Simulation summary

PET-OMat-S (machine-learned potential) predicts that γ-MnS in P63mc (at 0.5 GPa) (remark: not the ground state) has an atomic volume of 22.4 Å³ per atom. In experiments on MnS (F-43m) at ambient pressure, the volume is 21.95 Å³/atom (diffraction).
r²SCAN gives intermetallic Ir5Au in Cmmm (under biaxial strain of +2% in the (100) plane) an atomic volume of 15.1 Å³ per atom.
PBEsol+D3 gives Mg2 N4 Si1 Sn1 in I-4 (under biaxial strain of -3% in the (001) plane) an atomic volume of 12.1 Å³ per atom.
PET-MAD-S 1.6 (machine-learned potential) gives Ag1 Au2 Cd2 Mg1 Y3 in Amm2 (ordered, space group Amm2, 67% unlike pairs) an atomic volume of 22.7 Å³ per atom.
HSE predicts that RhBiSe (rhodium bismuth selenide) in P213 (under biaxial strain of +3% in the (111) plane) has an atomic volume of 21.5 Å³ per atom.
r²SCAN gives Ta2RuC (tantalum ruthenium carbide) in P63/mmc (under 15 GPa) an atomic volume of 13.1 Å³ per atom.
DFT-LDA gives Cr2TiNbN4 in P2/m (spins parallel) an atomic volume of 8.9 Å³ per atom.
HSE predicts that TiNbSb (titanium niobium antimonide) in P4/nmm has an atomic volume of 18.3 Å³ per atom.
mBEEF predicts that intermetallic GaBi in P2/m has an atomic volume of 25.3 Å³ per atom.
GGA-PBEsol gives ordered TaW0.8Mo0.2 in P4/mmm (uniaxial strain ∥ [110]: +3%) an atomic volume of 16.6 Å³ per atom.
vdW-DF-C09 gives intermetallic In2ScPd3 in P4/mmm an atomic volume of 17.5 Å³ per atom.
MACE-MPA-0 (machine-learned potential) gives ordered Mg0.5Zn0.5O in Cm an atomic volume of 12.3 Å³ per atom.
r²SCAN+rVV10 gives NaLi3PtO4 in P1 (Cm order with 38% unlike pairs) an atomic volume of 11.2 Å³ per atom.
HSE predicts that Cu2BiScSe4 (copper bismuth scandium selenide) in Amm2 has an atomic volume of 25.3 Å³ per atom.
AM05 predicts that intermetallic Mg3HfRh8 in P3m1 has an atomic volume of 15.5 Å³ per atom.
vdW-DF-cx predicts that C12H36Cl12O6S6Tc3 in P-1 (under 3 GPa) has an atomic volume of 11.3 Å³ per atom.
r²SCAN gives intermetallic YAu4Hg2 in I4/mmm an atomic volume of 20.5 Å³ per atom.
PET-OMat-S (machine-learned potential) predicts that Ag2Li2TiS4 (silver lithium titanium sulfide) in Cm has an atomic volume of 21.5 Å³ per atom.
HSE predicts that TaMo6Cr in Cmmm has an atomic volume of 15.2 Å³ per atom.
PET-MAD-S 1.6 (machine-learned potential) predicts that Ca2SnO4 (calcium tin oxide) in Pbam (under biaxial strain of +1.5% in the (001) plane) has an atomic volume of 13.3 Å³ per atom. Measurements on unstrained Ca2SnO4 (Pbam) find a volume of 13.02 Å³/atom (diffraction).
HSE06+D3 gives TlInCl6 (thallium indium chloride) in C2 (under biaxial strain of -3.6% in the (001) plane) an atomic volume of 27.1 Å³ per atom.
optB88-vdW predicts that GaBr2 (gallium bromide) in Cm has an atomic volume of 33.7 Å³ per atom.
r²SCAN gives MgBi2O4 in C2/m (at 3 GPa) an atomic volume of 13.8 Å³ per atom.
PET-OMat-S (machine-learned potential) gives C1 Si1 in P-4m2 an atomic volume of 10.8 Å³ per atom. Experiment gives C1 Si1 (R3m) a volume of 10.33 Å³/atom (diffraction).